Calculated properties

MgZnSe2 (P4/mmm) was studied in MS2 (remark: doubtful), where its DOS within ~0.2 eV of E_F equals 0.104 states/eV per atom.

Within PET-OMat-S (machine-learned potential), SnTi2 (P6_3/mmc) is found to have an average volume per atom of 18.4 Å³/atom. When it is measured, the volume is 17.81 Å³/atom (diffraction).

Within HSE06, TeMoO6 (P4/mbm) is found to have a calculated smallest direct gap of 1.446 eV.

Within PET-OMAD-S+D3(BJ) (machine-learned potential), Sn5S3Se7 (Cm) is found to have an E_f of -0.43 eV per atom.

NiCoV6 (Pm-3) (+2% uniaxial strain along [001]) was studied in PBE, where its DOS within ~0.2 eV of E_F equals 1.051 states/eV per atom.

A sheet of Re3Te2Se2Br (+1.5% biaxial strain in its plane) was studied in HSE06@PBE, where its calculated energy band gap equals 1.66 eV.

BiNiRe (F-43m) was studied in MACE-MPA-0 (machine-learned potential), where its shear modulus (VRH average) equals 13.97 GPa, its Young's modulus (Voigt–Reuss–Hill average) equals 40.39 GPa, its elastic tensor component C11 equals 158.2 GPa, its elastic tensor component C12 equals 106.2 GPa, its elastic tensor component C44 equals 8.97 GPa and its ν_H equals 0.446.

SiGe9 (R3m) was studied in LDA, where its average volume per atom equals 21.9 Å³/atom.

Within HSE06@PBE, a sheet of ZrHfP2I2 (remark: doubtful) is found to have an IP of 6.82 eV.

InAu (P3m1) (-1% biaxial strain in the (0001) plane) was studied in PBE, where its lattice parameter along the a axis equals 3.566 Å, its c lattice constant equals 25.00 Å, its density ρ equals 11.28 g/cm3, its ⟨d_NN⟩ equals 2.887 Å, its min. Au–1NN distance equals 2.801 Å and its maximum distance from Au to its first-shell neighbors equals 2.891 Å.

Within PBEsol, PbPd2Y2 (P4/mbm) (-0.5% uniaxial strain along [001]) is found to have an average volume per atom of 21.8 Å³/atom. In experiments on unstrained PbPd2Y2 (P4/mbm), the volume is 21.95 Å³/atom (diffraction).

Li4Fe4As3Bi (P4mm) (no spin) was studied in rVV10, where its DOS within ~0.4 eV of E_F equals 0.673 states/eV per atom.

W3NbO8 (Cmmm) (+1.5% uniaxial strain along [001]) was studied in PBEsol (remark: doubtful: the cells may differ in a second way, such as a distortion that only some of them made, so their differences needn't come from the stated change), where its lattice parameter along the a axis equals 6.943 Å, its cell parameter along the b axis equals 6.977 Å, its density ρ equals 9.469 g/cm3, its ⟨d_NN⟩ equals 1.985 Å, its min. O–1NN distance equals 1.960 Å and its maximum distance from O to its first-shell neighbors equals 2.092 Å.

Within LDA, vacancy-ordered double perovskite cesium hexachlorotellurate is found to have a calculated smallest direct gap of 2.802 eV.

HgZnTe2 (P3m1) (+1.5% uniaxial strain along [0001]) was studied in Stillinger-Weber (force field) (remark: without LO-TO splitting), where its highest phonon wavenumber at q = 0 (without LO–TO splitting) equals 264 cm⁻¹.

Ba2SnTiO6 (P4/mmm) was studied in r2SCAN, where its calculated energy band gap equals 2.25 eV.